Simulation summary

Calculations on barium iron niobium oxide (Ba4FeNbO8) (#14) with HSE06 yield a max. abs. magnetic moment per Fe atom (within atomic spheres) of 3.73 μB and a max. abs. magnetic moment per O atom (within atomic spheres) of 0.21 μB.
With HSE06, we obtain for monoclinic LaMn7O12 a max. abs. magnetic moment per Mn atom (within atomic spheres) of 3.46 μB. Experimentally, it has an ordered moment of 3.86 μB (monoclinic quadruple perovskite I2/m, for Mn, 1.5 K, neutron powder diffraction).
Calculations on sodium lanthanum tungsten oxide (NaLa2WO6) (#14) with HSE06 yield a max. abs. magnetic moment per W atom (within atomic spheres) of 0.40 μB.
Calculations on Ca2FeReO6 (P21/c) with HSE06 yield a max. abs. magnetic moment per Fe atom (within atomic spheres) of 3.45 μB and a max. abs. magnetic moment per Re atom (within atomic spheres) of 0.44 μB. Experiment gives Ca2FeReO6 (P21/c) an ordered moment of 4 μB (monoclinic double perovskite, low-temperature phase 1, for Fe, 2 K, neutron powder diffraction) and an ordered moment of -0.81 μB (monoclinic double perovskite, low-temperature phase 1, for Re, 2 K, neutron powder diffraction).
Calculations on Bi-2234 (Bi2Ca3Cu4O12Sr2) with HSE06 yield a max. abs. magnetic moment per Cu atom (within atomic spheres) of 0.62 μB.
Calculations on magnesium titanium oxide (MgTi5O10) (#11) with HSE06 yield a max. abs. magnetic moment per Ti atom (within atomic spheres) of 0.65 μB.
Calculations on rubidium sodium uranium chloride (Rb2NaUCl8) (#10) with HSE06 yield a max. abs. magnetic moment per U atom (within atomic spheres) of 1.06 μB.
With HSE06, we obtain for zinc aluminum vanadium oxide (ZnAl2VO6) (#15) a max. abs. magnetic moment per V atom (within atomic spheres) of 0.74 μB.
With HSE06, we obtain for strontium lanthanum manganese oxide (Sr4LaMn5O15) (#12) a max. abs. magnetic moment per Mn atom (within atomic spheres) of 2.91 μB.
Calculations on barium manganese hafnium oxide (Ba2MnHfO6) (#225) with HSE06 yield a max. abs. magnetic moment per Mn atom (within atomic spheres) of 2.67 μB.
With HSE06, we obtain for cerium uranium oxide (Ce3UO8) (#166) a max. abs. magnetic moment per U atom (within atomic spheres) of 0.87 μB and a max. abs. magnetic moment per Ce atom (within atomic spheres) of 0.49 μB.
Calculations on lithium silver zinc fluoride (Li2AgZnF8) (#65) with HSE06 yield a max. abs. magnetic moment per Ag atom (within atomic spheres) of 0.38 μB and a max. abs. magnetic moment per F atom (within atomic spheres) of 0.16 μB.